Calculations on Sr4RhBi (C2/c) with r2SCAN meta-GGA yield a density of 4.93 g/cm³.
Calculations on PuICl2 (Cmcm) with r²SCAN+rVV10 yield an electron density of states mass of 5.4 m_e, an effective density of conduction states at 300 K of 3.1e+20 per cm³, a distance to the next conduction band of its spin of 0.00 eV, a distance to the conduction bottom of the other spin of 1.72 eV, a hole mass of 5.4 m_e and a hole density of states mass of 3.8 m_e.
With r²SCAN+U, we obtain for Ca2NiCoSi4O12 (C2) an electrons per atom (filled shells, O 2p) of 5.2 and a band centre from the valence band top (filled shells, O 2p) of -3.75 eV.
Calculations on Ti6Pd5Ge (Cmmm) with r2SCAN meta-GGA yield a volume of 15.5 Å³ per atom.
Calculations on Ba3Ir4Sn16 (I4/mmm) with r2SCAN meta-GGA yield a resistivity times mean free path along worst axis of 31.3 ×10⁻¹⁶ Ω m².
With r2SCAN meta-GGA, we obtain for BaYPd8B2 (P6/mmm) a colour CIELAB (L*) of 80, a colour CIELAB (a*) of -3, a colour CIELAB (b*) of 7 and a colour CIELAB (C*) of 8.
Calculations on TiRhIrCu (F-43m) with r2SCAN meta-GGA yield a plasma frequency of 4.87 eV, a rms Fermi velocity of 4.04 ×10⁵ m/s and a resistivity times mean free path of 9.43 ×10⁻¹⁶ Ω m².
With r2SCAN meta-GGA, we obtain for Ca3Mg3Zn8 (Immm) a mean Bader basin volume (Ca) of 14.7 Å³, a mean Bader basin volume (Mg) of 11.4 Å³ and a mean Bader basin volume (Zn) of 25.3 Å³.
Calculations on Nb6Sn5 (Immm) with r2SCAN meta-GGA yield an electrons per atom (filled shells, Nb 4d) of 4.3, a band centre from the Fermi level (filled shells, Nb 4d) of -2.22 eV, an electrons per atom (filled shells, Sn 5s) of 1.3, a band centre from the Fermi level (filled shells, Sn 5s) of -8.09 eV, an electrons per atom (filled shells, Sn 5p) of 2.7 and a band centre from the Fermi level (filled shells, Sn 5p) of -3.26 eV.
Calculations on ScCr2GeS6 (R3) with r2SCAN meta-GGA yield a mean Bader basin volume (Sc) of 10.1 Å³, a mean Bader basin volume (Cr) of 9.9 Å³, a mean Bader basin volume (Ge) of 13.0 Å³ and a mean Bader basin volume (S) of 23.8 Å³.
Calculations on Hf5In3P (P6_3/mcm) with r2SCAN meta-GGA yield an interband ε2 (3 eV) of 12 and an interband ε2 (5 eV) of 10.
In experiments on MgHg2 (I4/mmm), the volume is 21.60 Å³/atom (diffraction). Calculations on MgHg2 (I4/mmm) with r2SCAN meta-GGA yield a volume of 21.7 Å³ per atom.
Calculations on Mg6ZnIn12 (R-3) with r2SCAN meta-GGA yield a volume of 23.9 Å³ per atom.
Calculations on C13H14O3S (P-1) with r²SCAN+rVV10 yield a mean Bader charge (C) of 0.18 e, a mean Bader charge (H) of 0.09 e, a mean Bader charge (O) of -1.21 e and a mean Bader charge (S) of 0.08 e.
With r2SCAN meta-GGA, we obtain for CsOH·2H2O (Pca21) an electrons per atom (filled shells, Cs 5p) of 6.0, a band centre from the valence band top (filled shells, Cs 5p) of -6.22 eV, an electrons per atom (filled shells, O 2p) of 5.1, a band centre from the valence band top (filled shells, O 2p) of -2.42 eV, an electrons per atom (filled shells, H 1s) of 0.4 and a band centre from the valence band top (filled shells, H 1s) of -5.86 eV.
Calculations on NiAu5 (Cmmm) with r2SCAN meta-GGA yield a hydrostatic bulk modulus of 148 GPa.
With r²SCAN+SOC, we obtain for CuAu-type copper indium telluride a valence split off energy of 0.50 eV, a valence spin splitting of 0.00 meV, a valence spin splitting coefficient α of 0.15 eV Å, a conduction spin splitting of 0.00 meV and a conduction spin splitting coefficient α of 0.11 eV Å.
With r2SCAN meta-GGA, we obtain for Cu2GaAlSe4 (I-4) an electron density of states mass of 0.13 m_e, an effective density of conduction states at 300 K of 1.2e+18 per cm³, a distance to the next conduction band of 1.08 eV, a hole mass of 0.81 m_e, a hole density of states mass of 0.91 m_e and an effective density of valence states at 300 K of 2.2e+19 per cm³.
Calculations on Li2SrNpF8 (C2) with r²SCAN+U yield an electrons per atom (filled shells, Np 6d) of 1.1, a band centre from the valence band top (filled shells, Np 6d) of -4.32 eV, an electrons per atom (filled shells, Np 5f) of 3.5, a band centre from the valence band top (filled shells, Np 5f) of -0.81 eV, an electrons per atom (filled shells, F 2p) of 5.6 and a band centre from the valence band top (filled shells, F 2p) of -3.25 eV.
Calculations on La2NiGa8 (P4/mmm) with r2SCAN meta-GGA yield a unscreened plasma energy of free electrons of 4.66 eV, a least unscreened plasma energy over polarisations of 3.14 eV, a lowest plasmon of 13.83 eV, a plasmonic quality −ε1/ε2 at 633 nm of 0.34, a sunlight absorbed by an opaque piece of 31 % and a daylight through a 10 nm film of 16 %.
With r2SCAN meta-GGA, we obtain for BiPoO4 (Cc) a volume of 14.8 Å³ per atom.
With r2SCAN meta-GGA, we obtain for NaAgMgF4 (Imma) an electron density of states mass of 0.64 m_e, an effective density of conduction states at 300 K of 1.3e+19 per cm³, a distance to the next conduction band of 3.76 eV, a hole mass of 13 m_e, a hole density of states mass of 12 m_e and an effective density of valence states at 300 K of 1e+21 per cm³.
Calculations on CsAgS (Cmcm) with r²SCAN+rVV10 yield a formation energy of -0.81 eV per atom.
With r²SCAN+U, we obtain for BaNd2CuO5 (P4/mbm) a net moment without 4f moments of 1 μB per formula unit and a magnetisation without 4f moments of 0.089 T.